First-principles data

imiterite (Ag2HgS2) (P21/c)
functional: r2SCAN+D3(BJ)-ATM
V/N: 20.4 Å³/atom
observed: volume = 20.34 Å³/atom (diffraction)

Ag₂SiS₃ (No. 36), (100) slab, 17.1 Å film
functional: HSE12s
electron affinity (EA): 3.60 eV

CoRu5Ni6Cu3 (P31m)
functional: PBEsol
density of electronic states g(E) within roughly 0.4 eV on either side of the Fermi level: 1.172 states/eV per atom
near-EF spin polarization: -6.13 %
largest atomic spin magnetic moment: 0.682 Bohr magnetons
mixing enthalpy with respect to P3̄m1 Co₂Ni₂Cu and P3̄m1 Ru₂Ni₂Cu: 11.05 meV per atom

SrBaO₂ (No. 187)
functional: HSE06
computed energy gap: 4.11 eV